First-principles data

Sn3SiO8 [R-3] by mBJ -> hole effective mass m_h* harmonically averaged over directions 2.447 m_e
HfZrN2 [P4/mmm], [100] axis strained uniaxially by +1% by r²SCAN -> lattice parameter c 4.548 Å, density 10.45 g/cm^3, mean NN distance 2.274 Å, minimum distance from Hf to its nearest neighbors 2.274 Å, maximum first-shell Hf–neighbour separation r_max 2.280 Å, mean ε_trans -0.281 %
Ga3Sn [Cm] by PBEsol -> formation energy from the elements 0.04 eV per atom
W3MoGe3Si5 [P4mm], (001) biaxial strain, ε_∥ = +2.4%, ε_⊥ = 0 by PET-OMAD-S (machine-learned potential) -> energy difference ΔE with respect to the unstrained lattice 22.63 meV atom⁻¹, ⟨σ_∥⟩ (tension positive) 10.29 GPa
CePtBi [F-43m] by PBE -> magnetic moment per atom 0.31 Bohr magnetons per atom
CdMgTe2 [P3m1] by GW (G0W0@PBE) -> calculated min. direct gap 2.061 eV
Sn5Ge3O8 [Imm2], +0.75% (001) biaxial strain by r²SCAN -> electron effective mass m* 0.26 m_e
CdHgSe2 [P-4m2], -0.5% (001) biaxial strain by HSE06 -> calculated min. direct gap 0.559 eV
Ta2W2Ge3Si5 [Pm] by BLYP -> D(E) averaged from about 0.4 eV below to about 0.4 eV above E_F 0.263 states/eV per atom
SnGeSi4 [Cm], +0.8% uniaxial strain along [100] by MACE-MPA-0 (machine-learned potential) -> mean atomic volume 24.8 Å^3/atom
gupeiite (Fe3Si) by PBEsol (remark: without LO-TO splitting) -> top zone-centre optical mode 352 cm^-1
Mo3Sn [Pm-3n], cell parameters taken from Nb3Sn by r²SCAN -> D(E) averaged from about 0.2 eV below to about 0.2 eV above E_F 0.673 states/eV per atom
Mo2SSe3 [Pmn21], -0.8% biaxial strain in the (001) plane by GFN1-xTB (tight binding) (remark: doubtful: it relaxed to a cell whose proportions differ from the given one's by over 8%) -> hole effective mass m_h* harmonically averaged over directions 1.457 m_e, energy difference ΔE with respect to the unstrained lattice 1.264 meV atom⁻¹, ⟨σ_∥⟩ (tension positive) -1.318 GPa
Ti7NbC4 [R3m], +1.2% (10-10) biaxial strain by GFN1-xTB (tight binding) -> mean atomic volume 12.1 Å^3/atom
TiGeO4 [Cmmm], -0.5% (010) biaxial strain by HSEsol -> calculated min. direct gap 2.817 eV
KNa3Ga6 [I4mm], at p = 1.5 GPa by r²SCAN -> mean atomic volume 23.2 Å^3/atom
Ti2AgIn [P4mm], [100] axis strained uniaxially by +1% by LDA (remark: without LO-TO splitting) -> top zone-centre optical mode 271 cm^-1
TaW2CN2 [P-6m2] by rSCAN -> D(E) averaged from about 0.2 eV below to about 0.2 eV above E_F 0.293 states/eV per atom
MnCo2Pd5 [Pm] by PBEsol -> mean atomic volume 13.5 Å^3/atom
27R-SiC [R3m], -0.75% uniaxial strain along [1-100] by PBE -> mean ε_trans 0.108 %
VW2N3 [Amm2], +4.5% shear strain between [010] and [100] by PBE -> D(E) averaged from about 0.2 eV below to about 0.2 eV above E_F 0.517 states/eV per atom, energy difference ΔE with respect to the unstrained lattice 9.899 meV atom⁻¹, shear stress component 7.073 GPa
Nb5C6 [P63/mcm] by MACE-MPA-0 (machine-learned potential) -> bulk modulus B 259 GPa
SnWO5 [I4mm] by PET-OMat-S (machine-learned potential) (remark: without LO-TO splitting) -> top zone-centre optical mode 983 cm^-1
Zr4Sb5P3 [Pm] by LDA -> mean atomic volume 20.8 Å^3/atom
C54 TiSi2, [001] axis strained uniaxially by +1% by PBE -> unit-cell parameter a 4.795 Å, lattice constant b 8.264 Å, lattice parameter c 8.643 Å, density 4.036 g/cm^3, mean NN distance 2.557 Å, minimum distance from Si to its nearest neighbors 2.549 Å; vs experiment: TiSi2 (Fddd): a = 4.8, b = 8.27, c = 8.55 Å (quoted from Rosenkranz and Frommeyer, on the paper's own axes); unstrained TiSi2 (C54, Fddd): density = 4.02 g/cm³
BaMnSb2 [I4/mmm], +1.2% (100) biaxial strain by LDA -> calculated band gap E_g 0.00 eV
L12 Fe3Pt, -1.2% (001) biaxial strain by PBEsol -> D(E) averaged from about 0.2 eV below to about 0.2 eV above E_F 1.153 states/eV per atom, mean carrier speed at the Fermi energy 3.135 10⁵ m/s, spin polarization around the Fermi energy -40.09 %, max. atomic spin moment m_s 2.598 μ_B, energy difference ΔE with respect to the unstrained lattice 1.603 meV atom⁻¹, ⟨σ_∥⟩ (tension positive) -1.573 GPa; vs experiment: unstrained Fe3Pt (Pm-3m): ordered moment = 2.7 μB (for Fe)
SnSi3O8 [Immm] by HSE06 -> calculated min. direct gap 5.673 eV
MgCdSn2O4 [P3m1], cell parameters taken from MgCdZn2O4 by PBE (remark: doubtful) -> D(E) averaged from about 0.4 eV below to about 0.4 eV above E_F 0.134 states/eV per atom
In4Te2SeS [P3m1] by PBE+D3(BJ) (remark: doubtful: the gap is so narrow that the bands may be crossed or inverted) -> calculated min. direct gap 0.171 eV
KBiSn2O6 [Fm-3m] by PBEsol -> electron effective mass m* 0.27 m_e
PbVO2S [P4/mmm], at 9 GPa by BLYP -> D(E) averaged from about 0.2 eV below to about 0.2 eV above E_F 0.345 states/eV per atom, spin polarization around the Fermi energy 62.14 %, max. atomic spin moment m_s 0.964 μ_B